| Compound | Space group | Theory | Cell volume per atom [Å3/atom] | lab value |
|---|---|---|---|---|
| orthorhombic Au-Cu-Mg compound AuCu₂Mg | F222 | PET-MAD-S 1.6 (machine-learned potential) | 14.4 | - |
| Sr4Ga2SiGeN2 | Pm | PET-OMat-S (machine-learned potential) | 23.7 | - |
| monoclinic ordered Hg₀.₂₅Mg₀.₇₅Te | Cm | r2SCAN | 34.2 | - |
| Cd4HgSeTe4 | Cm | PBEsol | 32.8 | - |
| PbCd4SeTe4 | Fmmm | r2SCAN | 28.4 | - |
| UOSe | P4/nmm | PET-OMat-S (machine-learned potential) | 17.7 | volume 17.70 Å³/atom (diffraction) |
| CsAuS | Cmcm | LDA | 30.4 | - |
| triclinic CaAsP₂ | P-1 | PET-OMAD-S (machine-learned potential) | 20.8 | - |
| monoclinic Cd₂Hg₂S₃Se | Pm | r2SCAN | 26.6 | - |
| monoclinic BaAgI₃ (barium silver iodide) | C2/m | MACE-MPA-0 (machine-learned potential) | 42.9 | - |
| orthorhombic Rb₂PdSSe | Cmc2₁ | PBEsol | 28.0 | - |
| trigonal Zn₃S₂Se | P31m | r2SCAN | 20.6 | - |
| monoclinic Na₇Ag₅Sb₄O₁₆ | P2 | r2SCAN | 13.1 | - |
| monoclinic Ca₂Sc₃InO₈ (calcium scandium indium oxide) | Cm | SevenNet-0 (machine-learned potential) | 12.4 | - |
| tetragonal ordered Si₀.₅Ge₀.₅O₂ | I-4 | HSE06 | 15.8 | - |
| L12 TiAl3 | Pm-3m | PET-OMAD-S (machine-learned potential) | 15.4 | - |
| Sr3Tl6As4P2 | P-1 | PET-OMAD-S (machine-learned potential) | 28.7 | - |
| monoclinic Bi₄Te₄SeS | P2/m | rev-vdW-DF2 | 32.3 | - |
| A-type lutetium(III) oxide | - | HSE06 | 12.8 | Lu2O3 (I213): volume 13.94 Å³/atom (diffraction) |
| tetragonal Nb₂MoW₃Cr₂N₄ | I4mm | SevenNet-l3i5 (machine-learned potential) | 12.1 | - |
| orthorhombic ZrSnSe₄ (zirconium tin selenide) | Imm2 | rVV10 | 27.2 | - |
| tetragonal Sc-Au-Ag compound ScAuAg | I4mm | r2SCAN | 18.4 | - |
| orthorhombic ordered In₀.₅Ga₀.₅Se | Pmm2 | rVV10 | 28.3 | - |
| orthorhombic Sc₃RhGaAl₂Ge₂ | Amm2 | PBEsol | 17.0 | - |